Q: What does optB86b-vdW give for an yttrium atom occupying a scandium lattice site (site 1 of 2) in tetragonal scandium gallium aluminum nitride (Sc<sub>2</sub>GaAl<sub>3</sub>N<sub>6</sub>) (#99) (1 of 8 replaced)?
A: The computed widest gap near the Fermi level is 0.721 eV and the computed gap between filled and empty levels is 0.721 eV.

Q: What does DFT (PBEsol) give for a hafnium atom occupying a niobium lattice site (site 2 of 4) in triclinic vanadium niobium oxide (VNb<sub>4</sub>O<sub>12</sub>) (#1) (1 of 8 replaced) (remark: doubtful)?
A: The computed widest gap near the Fermi level is 1.883 eV.

Task: estimate the M06-SX result for an antimony atom occupying an arsenic lattice site (6-fold site) in monoclinic As<sub>2</sub>SSe<sub>2</sub> (#12) (1 of 12 replaced).
Answer: computed widest gap near the Fermi level 1.302 eV and computed gap between filled and empty levels 1.302 eV
In experiments on undoped As2SSe2 (amorphous), the optical gap is 1.62 eV (298 K, glass; edge at 15% transmission, 0.178 cm thick (absorption about 8 cm-1), optical transmission).

Q: What does DD-r²SCANH give for Zn substituting for Ga in AgGaO2 (Pna21) (1 in 8)?
A: The computed widest gap near the Fermi level is 1.297 eV, the computed gap between filled and empty levels is 0.612 eV, the net spin moment of the cell is 1 μB and the largest spin moment on one atom is 0.311 μB.
Experimentally, undoped AgGaO2 (Pna21) has a band gap of 2.2 eV (powder).

Task: estimate the DD-r²SCANH+SOC result for Pb substituting for Se (site 2 of 2) in SeO2 (Pmc21) (12.5% Pb).
Answer: computed widest gap near the Fermi level 2.956 eV and computed gap between filled and empty levels 2.956 eV

Task: estimate the HSE06 hybrid DFT result for a ruthenium atom occupying a bismuth lattice site in trigonal strontium bismuth oxide (SrBi<sub>2</sub>O<sub>6</sub>) (#162) (Ru doping level: 25%).
Answer: computed widest gap near the Fermi level 1.559 eV, computed gap between filled and empty levels 1.559 eV and net spin moment of the cell 3 μB
When undoped SrBi2O6 (P-31m) is measured, the optical gap is 2.0 eV (diffuse reflectance).

Q: What does SCAN0 give for Fe substituting for V in zircon-type LuVO4 (I41/amd) (1 in 6)?
A: The computed widest gap near the Fermi level is 3.261 eV, the computed gap between filled and empty levels is 3.261 eV, the net spin moment of the cell is 3 μB and the largest spin moment on one atom is 2.469 μB.
In experiments on undoped LuVO4 (I41/amd), the band gap is 3.8 eV (single crystal).

Task: estimate the HSE06 hybrid DFT result for B substituting for C in Si4CGe3 (I-42m) (1 in 8).
Answer: computed widest gap near the Fermi level 0.732 eV and computed gap between filled and empty levels 0.000 eV

Task: estimate the HSE06 hybrid DFT result for Tl2PdCl3Br (Amm2) (remark: doubtful).
Answer: computed widest gap near the Fermi level 1.968 eV

Task: estimate the r2SCAN meta-GGA result for a neutral tellurium-on-cadmium antisite defect (site 5 of 6) in rhombohedral cadmium mercury telluride (Cd<sub>6</sub>HgTe<sub>7</sub>) (#160) (simulation box of 42 atoms).
Answer: computed widest gap near the Fermi level 0.428 eV and computed gap between filled and empty levels 0.428 eV

Q: What does MS-PBEl give for trigonal scandium indium tungsten oxide (ScInW<sub>2</sub>O<sub>8</sub>) (#164) (remark: doubtful: the result may owe much to the strain of another method's geometry)?
A: The computed widest gap near the Fermi level is 4.051 eV and the computed gap between filled and empty levels is 4.051 eV.

Task: estimate the HSE06 hybrid DFT result for an arsenic atom occupying a sulfur lattice site in rhombohedral sodium scandium sulfide (NaScS<sub>2</sub>) (#166) (1 of 14 replaced) (remark: doubtful: a hybrid seldom loses a moment, so this one has probably kept a false state from its start).
Answer: computed widest gap near the Fermi level 2.084 eV, computed gap between filled and empty levels 0.000 eV, net spin moment of the cell 0.000 μB and largest spin moment on one atom 0.000 μB